GeSiN2O (Cm, #8) | GGA-PBE (remark: without LO-TO splitting) | highest phonon wavenumber at q = 0 (without LO–TO splitting) 957 1/cm
ZnTe (P6422) | r²SCAN (remark: without LO-TO splitting) | highest phonon wavenumber at q = 0 (without LO–TO splitting) 190 1/cm; vs experiment: ZnTe (F-43m): highest zone-centre phonon 176.8 cm⁻¹ (inelastic neutron scattering at room temperature)